## Ga<sub>4</sub>NP<sub>3</sub> [#115], +6.75% [100]/[001] shear strain
GFN1-xTB (tight binding) results
wavenumber of the lowest-lying optical phonon at the Brillouin zone centre (negative if imaginary): 76.43 cm^-1

## RhO2 [Fm-3m]
DFT (PBEsol) results
atomic volume: 9.5 A^3/atom

## TaNa<sub>2</sub>O<sub>3</sub> [#12]
DFT (r2SCAN) results
hole effective mass (harmonic mean over directions): 1.826 m_e

## GeHf<sub>2</sub>O<sub>6</sub> [#5], +1.2% (100) biaxial strain
HSE06@PBE results
calculated E<sub>g</sub> (direct): 6.096 eV

## MnFe3Ni4 [P2/m], -1.5% biaxial strain in the (001) plane
CHGNet 0.3.0 (machine-learned potential) results
total energy per atom referenced to zero strain: 2.923 meV atom⁻¹
average in-plane stress (tensile positive): -2.885 GPa

## tetragonal lead(II) oxide
PBE+D3(BJ) results
atomic volume: 20.2 A^3/atom
expt.: volume = 19.64 Å³/atom (diffraction)

## SiSn [#15]
DFT (PBEsol) results
atomic volume: 24.1 A^3/atom

## Bi<sub>3</sub>Sr [#221]
DFT (PBEsol) results
direction-averaged ω<sub>p</sub>: 6.583 eV
ρ × λ (directional average): 12.58 10⁻¹⁶ Ω m²

## RuMn<sub>3</sub>Na<sub>2</sub>O<sub>8</sub> [#186]
PBE+U results
calculated E<sub>g</sub> sampled on the k-grid (possibly larger than the full-zone gap, set to 0 when less than 0.1 eV): 0.00 eV

## HgZnCd<sub>2</sub>Mg<sub>2</sub>Te<sub>6</sub> [#5], +1% (100) biaxial strain
LAK results
calculated E<sub>g</sub> (direct): 1.431 eV

## 2H-tungsten ditelluride [#194], +0.75% axial strain in the [1-100] direction
rVV10 results
total energy per atom referenced to zero strain: 0.513 meV atom⁻¹
uniaxial stress σ (positive in tension): 0.829 GPa

## Al<sub>5</sub>Ni<sub>2</sub>IrRu<sub>2</sub> [#99], +1.5% (001) biaxial strain
DFT (PBE) results
DOS near E<sub>F</sub> (about ±0.2 eV): 0.450 states/eV per atom

## Ti<sub>6</sub>Hf<sub>2</sub>CN<sub>3</sub> [#12], -3% axial strain in the [100] direction
DFT (PBEsol) results
atomic volume: 12.9 A^3/atom

## tetrairon nitride [#221]
DFT (PBE) results
net magnetization: 1.94 Bohr magnetons per atom
expt.: saturation moment per atom = 1.78 μB (0 K, absolute saturation)

## VGaY<sub>2</sub>O<sub>7</sub> [#8], -0.75% axial strain in the [010] direction
DFT (PBEsol) results
atomic volume: 14.2 A^3/atom

## GaInPAs [#8], +1.5% (001) biaxial strain
DFT (PBE) results
total energy per atom referenced to zero strain: 3.628 meV atom⁻¹
average in-plane stress (tensile positive): 1.573 GPa

## Ag<sub>4</sub>ClI<sub>3</sub> [#156]
PBE+D3 results
average electron effective mass: 0.24 m_e

## Ti<sub>2</sub>Cl<sub>3</sub>I<sub>3</sub> [#38]
PBE+D3(BJ) results
maximum spin magnetic moment on a single atom: 0.138 μB

## InBP<sub>2</sub> [#160]
PET-MAD-S 1.6 (machine-learned potential) results
atomic volume: 18.1 A^3/atom

## chromium disulfide [#122]
rev-vdW-DF2 results
atomic volume: 21.3 A^3/atom

## HfGeTi<sub>2</sub>O<sub>8</sub> [#3]
MACE-MPA-0 (machine-learned potential) results
E<sub>form</sub>: -2.95 eV atom⁻¹

## lithium thiophosphate [#121], +0.75% (110) biaxial strain
GLLB-SC results
remark: doubtful
hole effective mass (harmonic mean over directions): 1.668 m_e

## cubic calcium zirconate
DFT (r2SCAN) results
average electron effective mass: 0.53 m_e

## Ni<sub>2</sub>Co<sub>2</sub>SiGe<sub>3</sub> [#6]
SevenNet-l3i5 (machine-learned potential) results
atomic volume: 13.0 A^3/atom